First-principles data

Bi6Rh2Li in R-3, rhombohedral by r2SCAN+D4 -> average volume per atom 25.7 Å³/atom
IrTeCl in C2/m, monoclinic by HSE06 -> calculated electronic band gap 1.74 eV
ErHTe in P63/mmc, hexagonal by PBE -> density ρ 8.55 g/cc, ΔE vs. competing phases 42 meV per atom
Mn5CoGa2 in I-42d by r²SCAN -> enthalpy of formation -0.17 eV atom⁻¹
TiCu3LiS4 in P-43m, cubic by r2SCAN+rVV10 -> enthalpy of formation -0.96 eV atom⁻¹
OsLaI in P-3m1, trigonal, compare: mixture by PBEsol against the same mixture -> E(compound) − E(competing-phase mixture) in PBEsol 75 meV per atom
TiLa2O5 in P21/m, monoclinic by HSE06 -> calculated minimum direct energy gap 5.16 eV
WSb2O6 in Fmm2, orthorhombic by HSE06 -> calculated minimum direct energy gap 3.34 eV; vs observed: WSb2O6 (P-1): band gap 2.42 eV (nanostructure, UV-vis absorption edge of a suspension)
CdNa2O2 in C2/c, monoclinic by r2SCAN+U -> magnetic moment per atom 0.00 μB per atom
NaH2F3 in P-1, triclinic by r2SCAN+rVV10 -> average volume per atom 10.3 Å³/atom
Al6CoNd2 in Fm-3m, cubic by PBE (remark: 4f levels left out) -> calculated electronic band gap 0.00 eV
Sr2C4O4N4 in P1, triclinic by r2SCAN+rVV10 -> G-modulus 31 GPa, elastic modulus (E) 81 GPa
FeNi2Pt in I-4m2 by PBE -> enthalpy of formation -0.16 eV atom⁻¹
Ni2CeGeP in I4mm, tetragonal by r²SCAN -> average volume per atom 15.5 Å³/atom
AgMnCrO4 in Imma by r2SCAN+U -> largest atom-resolved magnetic moment 2.92 Bohr magnetons, saturation magnetic polarisation J_s 0.88 T, magnetic energy difference ΔE = E_other − E_FM (lowest-energy other order) 14 meV per magnetic atom
CuTh6Ge2 in I4/mcm, tetragonal by r²SCAN -> density ρ 10.91 g/cc, cohesive energy 5.66 eV atom⁻¹, density of states at the Fermi level 1.02 per eV per atom
PtGdGeH in P-6m2, hexagonal by r²SCAN -> B_0 132 GPa
CaMn3O6 in R3 by r2SCAN+U -> enthalpy of formation -2.25 eV atom⁻¹
CoNi3O4 in Pm-3m, cubic, transition: Néel by r2SCAN+U fit to orders, mean field -> Néel temperature in the mean-field approximation from a fit to the energies of magnetic configurations 441 K
NeTl2Ca3O4 in R-3m, rhombohedral by r2SCAN+rVV10 -> B_0 32 GPa
Ta3LiH8 in Pm-3m, cubic by r²SCAN -> average volume per atom 7.4 Å³/atom
Y2CaTe2Se2 in P2/m, monoclinic by HSEsol -> calculated electronic band gap 1.61 eV
HgYCsSe3 in Cmcm, orthorhombic by r²SCAN -> average volume per atom 31.9 Å³/atom; vs observed: volume 30.65 Å³/atom (153 K, diffraction)
BrF5 (bromine pentafluoride) in I4, tetragonal by r²SCAN -> calculated minimum direct energy gap 4.36 eV